DFT results

According to MS2, InMnGaH₆ [P312] has a net moment of 0.11 μB per atom.
According to DFT-r2SCAN, HfZrMoN₂ [Cm] has an energy of formation of -1.43 eV per atom.
At the BLYP level, Mn₄Ir₃PtSn₄ [P4̄3m] (parallel spin configuration) shows a net moment of 1.12 μB per atom.
According to DFT-PBEsol, AuNiCo6In4 [P3m1] (on the lattice of AuAgCo6In4) has a net moment of 0.67 μB per atom.
At the PET-MAD-S 1.6 (machine-learned potential) level, TaIr₃Al₂ [P4/mmm] shows a bulk modulus of 221 GPa.
According to DFT-PBEsol, NaBiTa₂O₆ [Fm3̄m] has an energy of formation of -2.27 eV per atom.
According to DFT-PBEsol, monoclinic Ba₂BiTaO₆ (-1.5% axial strain in the [010] direction) has a computed band gap of 2.26 eV. As measured, Ba2BiTaO6 (R-3) has a band gap of 3.2 eV (film, 40 nm, optical absorption).
According to DFT-r2SCAN, ytterbium oxysulfide [P3̄m1] has a mean electron mass of 0.65 electron masses.
At the revTPSS level, ScAgGa [P6̄m2] shows a reflectance at 589 nm of 51.32 %, a refractive index at 589 nm of 2.110, an extinction coefficient at 589 nm of 2.768, a refractive index at 193 nm of 1.224 and an extinction coefficient at 193 nm of 2.145.
At the DFT-PBEsol level, K₂Ga₂As₃ [P2₁/c] (+0.75% axial strain in the [100] direction) (remark: without LO-TO splitting) shows a top optical phonon of 251 cm⁻¹.
At the TM level, calcium peroxide [C2/c] (remark: doubtful) shows a hole mass (harmonic mean over directions) of 2.458 m_e.
At the DFT-HSE06 level, BaSrMnO₄ [I4mm] shows a largest spin moment on one atom of 2.724 μB.
At the PET-OMat-S (machine-learned potential) level, TaNbN [P4/nmm] shows an elastic constant C44 of 68.47 GPa, a Poisson's ratio (Hill average) of 0.352, a longitudinal speed of sound in a polycrystal of 5.469 km/s, a transverse speed of sound in a polycrystal of 2.613 km/s and an elastic Debye temperature of 368.7 K.
According to rVV10, V₂Pt₂Se₅Te₃ [P3m1] (in the Ta₂Pt₂Se₅Te₃ lattice) has a bulk modulus of 30 GPa.
At the GFN1-xTB (tight binding) level, Mo3S2Se4 [Cm] shows a hole mass (harmonic mean over directions) of 1.514 m_e.
According to MACE-MPA-0+D3(BJ) (machine-learned potential), Ag₂AlGaO₄ [R3̄m] has an elastic constant C44 of 25.51 GPa and a Poisson's ratio (Hill average) of 0.327.